Computed values

PBE run on WReSe₄ [P6̄m2, no. 187] finished: electronic DOS in a window of about ±0.2 eV centered on the Fermi energy = 0.530 states/eV per atom, spin polarisation near the Fermi level = 16.85 %, highest spin moment of any atom = 0.416 Bohr magnetons
RPBE run on Ta₃NiSi₄ [Pm, no. 6], (001) plane strained biaxially by -4.5%, remaining dimensions unchanged (remark: doubtful: the average over energy may be far from the value at the Fermi level itself, and can even change the other way) finished: electronic DOS in a window of about ±0.2 eV centered on the Fermi energy = 0.405 states/eV per atom
rev-vdW-DF2 run on SbB₃N₄ [P6̄m2, no. 187], in the unit cell of AlB₃N₄ (remark: doubtful) finished: electronic DOS in a window of about ±0.2 eV centered on the Fermi energy = 0.136 states/eV per atom
PBEsol run on Co₃NiSi₄ [R3, no. 146], (112̄0) plane strained biaxially by +2%, remaining dimensions unchanged finished: electronic DOS in a window of about ±0.2 eV centered on the Fermi energy = 0.407 states/eV per atom, average of the two in-plane principal stresses (tension taken as positive) = 9.748 GPa
revPBE run on Pt₃IrAl₄ [R3, no. 146], uniaxial strain ∥ [0001]: +1% finished: electronic DOS in a window of about ±0.2 eV centered on the Fermi energy = 0.459 states/eV per atom
PBEsol run on Fe₃PdN [Pm3̄m, no. 221] finished: electronic DOS in a window of about ±0.2 eV centered on the Fermi energy = 0.895 states/eV per atom, spin polarisation near the Fermi level = -56.32 %, Hill-averaged shear modulus G_H = 97.94 GPa, Young's modulus E in the Hill approximation = 255.2 GPa, elastic stiffness constant C11 = 367.3 GPa, elastic stiffness constant C12 = 140.0 GPa
WC run on Zn5Ga [P-6m2], -1.5% uniaxial strain along [1-100] (remark: doubtful: the k-mesh, or the interpolation on it, may be too coarse) finished: electronic DOS in a window of about ±0.2 eV centered on the Fermi energy = 0.257 states/eV per atom
PBE run on Cu₂CdSnO₄ [P4mm, no. 99] finished: electronic DOS in a window of about ±0.2 eV centered on the Fermi energy = 0.289 states/eV per atom, spin polarisation near the Fermi level = -9.46 %, highest spin moment of any atom = 0.120 Bohr magnetons
PBE+D3(BJ) run on TaMoS₄ [P6̄m2, no. 187], +3% biaxial strain parallel to (0001) finished: electronic DOS in a window of about ±0.2 eV centered on the Fermi energy = 0.410 states/eV per atom, strain energy = 25.32 meV/atom, average of the two in-plane principal stresses (tension taken as positive) = 7.303 GPa
PBE run on Pt₄Co₂Ge₃ [Amm2, no. 38], (001) plane strained biaxially by +1%, remaining dimensions unchanged finished: electronic DOS in a window of about ±0.2 eV centered on the Fermi energy = 0.644 states/eV per atom, spin polarisation near the Fermi level = -44.51 %, highest spin moment of any atom = 0.859 Bohr magnetons, strain energy = 2.936 meV/atom, average of the two in-plane principal stresses (tension taken as positive) = 3.366 GPa
PBE+U run on GdFe₅ [P6/mmm, no. 191] finished: electronic DOS in a window of about ±0.2 eV centered on the Fermi energy = 0.902 states/eV per atom, spin polarisation near the Fermi level = 4.27 %
PBEsol run on SrAg₄PSb [R3m, no. 160], -3% biaxial strain parallel to (0001) finished: electronic DOS in a window of about ±0.2 eV centered on the Fermi energy = 0.207 states/eV per atom, strain energy = 21.37 meV/atom, average of the two in-plane principal stresses (tension taken as positive) = -5.515 GPa
PBEsol run on FePt₂Ni [P4/mmm, no. 123] finished: electronic DOS in a window of about ±0.2 eV centered on the Fermi energy = 0.901 states/eV per atom, average Fermi velocity = 3.397 10⁵ m/s, spin polarisation near the Fermi level = -56.62 %, highest spin moment of any atom = 3.100 Bohr magnetons
revPBE run on Hf4Al3 [P6/mmm] finished: electronic DOS in a window of about ±0.2 eV centered on the Fermi energy = 0.416 states/eV per atom
PBEsol run on HfAu₂ [I4/mmm, no. 139] finished: electronic DOS in a window of about ±0.2 eV centered on the Fermi energy = 0.480 states/eV per atom, average Fermi velocity = 3.012 10⁵ m/s, melting temperature T_m = 1821 K
WC+SOC run on ZrNbN2 [P-6m2], +1% biaxial strain in the (0001) plane, other dimensions held finished: electronic DOS in a window of about ±0.2 eV centered on the Fermi energy = 0.408 states/eV per atom, average Fermi velocity = 4.146 10⁵ m/s
WC run on rhombohedral Sb, applied [0001]–[11̄00] shear of +2.25% (remark: doubtful: the k-mesh, or the interpolation on it, may be too coarse) finished: electronic DOS in a window of about ±0.2 eV centered on the Fermi energy = 0.091 states/eV per atom
LDA run on Pt [Fm-3m] finished: electronic DOS in a window of about ±0.2 eV centered on the Fermi energy = 1.789 states/eV per atom, average Fermi velocity = 4.314 10⁵ m/s
PBEsol run on Pt₄SiGe₃ [Pm, no. 6], +0.5% biaxial strain parallel to (010) finished: electronic DOS in a window of about ±0.2 eV centered on the Fermi energy = 0.246 states/eV per atom, strain energy = 0.417 meV/atom, average of the two in-plane principal stresses (tension taken as positive) = 0.918 GPa
LDA run on CoNi2 [P-3m1] finished: electronic DOS in a window of about ±0.2 eV centered on the Fermi energy = 1.193 states/eV per atom, average Fermi velocity = 3.079 10⁵ m/s, spin polarisation near the Fermi level = -74.21 %, highest spin moment of any atom = 1.753 Bohr magnetons
LDA run on TiWO₅ [Amm2, no. 38], +0.75% biaxial strain parallel to (100) finished: electronic DOS in a window of about ±0.2 eV centered on the Fermi energy = 0.090 states/eV per atom, strain energy = 2.352 meV/atom, average of the two in-plane principal stresses (tension taken as positive) = 3.903 GPa
PBE run on Ta₂TiVC₄ [C2/m, no. 12], uniaxial strain ∥ [010]: +1% finished: electronic DOS in a window of about ±0.2 eV centered on the Fermi energy = 0.410 states/eV per atom
r2SCAN run on cubic perovskite BaMoO₃, +1% biaxial strain parallel to (110) finished: electronic DOS in a window of about ±0.2 eV centered on the Fermi energy = 0.387 states/eV per atom, strain energy = 2.281 meV/atom, average of the two in-plane principal stresses (tension taken as positive) = 3.074 GPa
AM05 run on RuNiGe2 [P21] (remark: doubtful) finished: electronic DOS in a window of about ±0.2 eV centered on the Fermi energy = 0.212 states/eV per atom
LDA run on Sc6FeTe2 [P-62m] finished: electronic DOS in a window of about ±0.2 eV centered on the Fermi energy = 1.021 states/eV per atom
LDA run on W₃Mo [P2/m, no. 10], uniaxial strain ∥ [100]: +0.75% finished: electronic DOS in a window of about ±0.2 eV centered on the Fermi energy = 0.496 states/eV per atom, σ (uniaxial, tension positive) = 2.724 GPa
r²SCAN+rVV10 run on Sr2RuFeO6 [P4/mmm] finished: electronic DOS in a window of about ±0.2 eV centered on the Fermi energy = 0.169 states/eV per atom, spin polarisation near the Fermi level = -31.94 %, highest spin moment of any atom = 3.606 Bohr magnetons
SCAN run on LaIrSi₃ [I4mm, no. 107], -1.5% biaxial strain parallel to (110) finished: electronic DOS in a window of about ±0.2 eV centered on the Fermi energy = 0.303 states/eV per atom
SCAN run on CuSn4 [Ccce] finished: electronic DOS in a window of about ±0.2 eV centered on the Fermi energy = 0.432 states/eV per atom
PBE run on HfZr2TiSi4 [Pm] finished: electronic DOS in a window of about ±0.2 eV centered on the Fermi energy = 0.284 states/eV per atom
LDA run on CaCu5-type LaCo₅ finished: electronic DOS in a window of about ±0.2 eV centered on the Fermi energy = 1.744 states/eV per atom, spin polarisation near the Fermi level = -68.22 %, highest spin moment of any atom = 1.407 Bohr magnetons; vs experimental value: ordered moment = 1.6 μB (for Co, 293 K, time-of-flight neutron powder diffraction)
AM05 run on Ni₃CuSn₂ [P6̄m2, no. 187] finished: electronic DOS in a window of about ±0.2 eV centered on the Fermi energy = 0.438 states/eV per atom